Computed values

According to HSE06 hybrid DFT, VPd (Pmma) ([100] axis strained uniaxially by +1.5%) has a mean atomic volume of 13.8 Å³/atom.
According to r2SCAN meta-GGA, SnSiGe₂ (Pm) ([010] axis strained uniaxially by +2%) has a mean atomic volume of 25.3 Å³/atom.
According to AM05, Zr₂ZnAl (I4/mmm) has a mean atomic volume of 18.2 Å³/atom.
According to GGA-PBEsol, Mg₂InGa (P4/mmm) has a mean atomic volume of 20.5 Å³/atom.
According to LAK, NaIn₂SbTe₂ (I-4m2) has a mean atomic volume of 39.0 Å³/atom.
At the GGA-PBEsol level, Pd₅InSb (P4/mmm) shows a mean atomic volume of 16.9 Å³/atom.
At the GGA-PBEsol level, Mg₄IrCu (I422) shows a mean atomic volume of 17.9 Å³/atom.
According to PET-OMAD-S (machine-learned potential), Cs₃RbLi₂P₂ (Pm) ([100] axis strained uniaxially by -1.5%) has a mean atomic volume of 32.8 Å³/atom.
At the r²SCAN+rVV10 level, MoCu₃ (Pmmm) shows a mean atomic volume of 12.5 Å³/atom.
According to SCAN+rVV10, InB₄N₅ (Imm2) (at a pressure of 3 GPa) has a mean atomic volume of 7.2 Å³/atom.
According to GGA-PBEsol, GeSi₃ (P3m1) (at a pressure of 8 GPa) has a mean atomic volume of 19.1 Å³/atom.
At the MACE-MPA-0+D3(BJ) (machine-learned potential) level, Cd₃ZnS₃Te (Pm) shows a mean atomic volume of 25.9 Å³/atom.
At the r²SCAN+SOC level, InGaTe (P3m1) shows a mean atomic volume of 27.4 Å³/atom.
According to Stillinger-Weber (force field), Hg₂CdSTe₂ (Cm) has a mean atomic volume of 30.6 Å³/atom.
At the DFT-LDA level, WVSi2 (P-6m2) shows a mean atomic volume of 13.5 Å³/atom.
At the r2SCAN meta-GGA level, Cr₃Si (trichromium silicide) (Pm-3n) (-1.2% biaxial strain parallel to (110)) shows a mean atomic volume of 11.1 Å³/atom. As measured, unstrained Cr3Si (Pm-3n) has a volume of 11.81 Å³/atom (diffraction).
At the PET-OMat-S (machine-learned potential) level, CdMgZn2Te4 (I-4) shows a mean atomic volume of 32.4 Å³/atom.
At the GGA-PBEsol level, AuSn (Fm-3m) shows a mean atomic volume of 22.5 Å³/atom. In the lab, AuSn (P63/mmc) shows a volume of 22.35 Å³/atom (diffraction).
At the r2SCAN meta-GGA level, In₆P₄SbAs (Cm) (-3% biaxial strain parallel to (010)) shows a mean atomic volume of 26.6 Å³/atom.
According to r2SCAN meta-GGA, Ga₄AlBN₆ (R3) ([0001] axis strained uniaxially by -2%) has a mean atomic volume of 10.0 Å³/atom.
At the HSE06 hybrid DFT level, CaPdAg₄ (F-43m) (+1% biaxial strain parallel to (111)) shows a mean atomic volume of 19.9 Å³/atom.
According to r2SCAN meta-GGA, TlScF₆ (R-3) (at a pressure of 10 GPa) has a mean atomic volume of 12.3 Å³/atom.
According to r²SCAN+SOC, TiZrSnC (P-6m2) has a mean atomic volume of 16.5 Å³/atom.
At the GGA-PBEsol level, GaAl₃As₃P (R3m) shows a mean atomic volume of 22.2 Å³/atom.